Computed values

In experiments on FeGa3 (P42/mnm), the formation enthalpy is -99.2 kJ/mol (powder, 298 K, direct synthesis calorimetry). According to LDA, FeGa3 (P4_2/mnm, #136) (remark: doubtful: it includes the strain energy of another functional's geometry) has an energy of formation of -0.32 eV/atom.

At the WC level, Co4BC (Fdd2, #43) (remark: doubtful: it includes the strain energy of another functional's geometry) shows an energy of formation of 0.02 eV/atom.

At the r²SCAN+rVV10 level, Co5Cu2 (R-3m, #166) (remark: doubtful: it includes the strain energy of another functional's geometry) shows an energy of formation of 0.06 eV/atom.

At the r2SCAN level, NiCu8Ga6 (R-3) shows an energy of formation of -0.08 eV/atom.

According to PBEsol, ZnHg3SSeTe2 (Fmm2, #42) has an energy of formation of -0.24 eV/atom.

According to r2SCAN, Co3PtNi3 (P6_3/m, #176) has an energy of formation of -0.04 eV/atom.

According to PET-MAD-S 1.6 (machine-learned potential), Fr4Na3LiTe4 (I-42m) has an energy of formation of -1.16 eV/atom.

At the HSE06 level, Nb2RhAl3 (P6_3/mmc, #194) shows an energy of formation of -0.73 eV/atom.

According to LDA, MoW2VSe5Te3 (Pm, #6) (remark: doubtful: it includes the strain energy of another functional's geometry) has an energy of formation of -0.41 eV/atom.

According to r2SCAN, Al5GaPAs2Sb3 (Cm, #8) has an energy of formation of -0.40 eV/atom.

When Al2SiO5 (P-1) is measured, the formation enthalpy is -2594.2 kJ/mol (kyanite, 298 K, assessed for consistency with phase equilibria). At the r2SCAN level, kyanite (Al2SiO5) (P-1, #2) shows an energy of formation of -3.26 eV/atom.

As measured, NaO2 (cubic, Fm-3m) has a formation enthalpy of -260 kJ/mol (298 K). According to MACE-MPA-0 (machine-learned potential), pyrite NaO2 has an energy of formation of -0.98 eV/atom.